First-principles data

Q: What does PBE give for tetragonal NaF (space group I4/mcm)?
A: The atomic volume is 17.6 Å^3/atom.
Experiment gives NaF (Fm-3m) a volume of 12.44 Å³/atom (303 K, diffraction).

Task: estimate the r2SCAN+rVV10 result for cubic AcPtBi (space group F-43m).
Answer: atomic volume 29.7 Å^3/atom